Calculated properties

crystal & symmetry & system & experiment & functional & remark & result \\
\hline
hexagonal TiO$_{2}$ (titanium(IV) oxide) & P6$_{2}$22 & (11$\bar{2}$0) surface, 6.7 Å thick film & TiO2 (rutile, P42/mnm): mean surface energy 2.2 J/m² (anhydrous surface) & DFT-r2SCAN & - & surface formation energy 0.61 J/m² \\
CaCdBr4 & - & sheet & - & DFT-PBE & - & EA 4.10 eV \\
Ga2NAs & P3m1 & (11-20) surface, 7.2 Å film & - & DFT-PBEsol & - & theoretical VBM–CBM gap 0.75 eV \\
orthorhombic Ge1 Si1 Ti1 & Fdd2 & (100) surface, 3.7 Å thick film & - & BLYP & - & DOS near E$_{F}$ (about ±0.4 eV) 0.774 states/eV per atom \\
monoclinic C5 Hf6 & C2/m & - & - & PET-OMAD-S (machine-learned potential) & - & bulk modulus B$_{0}$ 198 GPa \\
LiLaTiO4 & P4/nmm & (100) surface, 7.5 Å film & - & PET-OMAD-S (machine-learned potential) & - & surface formation energy 0.67 J/m² \\
4H-stannic selenide & - & nanosheet, 5L & - & PBE+D3(BJ) & doubtful & ionization energy 5.76 eV \\
orthorhombic Ag1 Bi1 Cl2 S1 & Cmcm & (100) surface, 4.0 Å thick film & - & PBE0@PBE & - & theoretical E$_{g}$^dir 3.933 eV \\
tetragonal TiSb$_{2}$ (titanium diantimonide) & I4/mcm & - & volume 21.42 Å³/atom (293 K, diffraction) & PET-OMAD-S (machine-learned potential) & - & cell volume per atom 21.0 Å^3/atom \\
tetragonal lanthanum orthovanadate & - & Sn atom occupying a vanadium lattice site, site fraction 1/6 & - & r2SCAN+rVV10 & - & maximum local spin moment 0.117 Bohr magnetons \\
O5 S3 W4 & - & neutral O vacancy defect (site 4 of 4) in a sheet, 36-atom supercell & - & DFT-PBEsol & - & z$_{max}$ − z$_{min}$ of the atomic positions 3.397 Å; average outward breathing displacement of the defect's nearest neighbours -0.003 Å; largest displacement of a host atom 0.061 Å \\
HfTi7Si8 & Pm & neutral Ti vacancy (site 6 of 7), 32-atom cell & - & DFT-r2SCAN & - & average outward breathing displacement of the defect's nearest neighbours -0.059 Å; largest displacement of a host atom 0.117 Å \\
hexagonal Au1 Pt1 & P$\bar{6}$m2 & (11$\bar{2}$0) surface, 9.7 Å thick film & - & EAM (force field) & - & surface formation energy 1.57 J/m² \\
monoclinic ordered Ge$_{0.5}$Si$_{0.5}$O$_{2}$ & C2 & - & - & DFT-PBE & doubtful & average nearest-neighbor distance 1.696 Å; mean separation ⟨d⟩ between germanium and its 4 closest neighbors 1.778 Å \\
cubic As1 Li4 P3 Zn4 & P$\bar{4}$3m & - & - & DFT-r2SCAN & - & theoretical VBM–CBM gap 1.34 eV \\
trigonal N2 Ta1 V1 & P3 & neutral vanadium vacancy defect (site 3 of 3), 36-atom supercell & - & DFT-r2SCAN & - & average outward breathing displacement of the defect's nearest neighbours 0.094 Å; largest displacement of a host atom 0.110 Å \\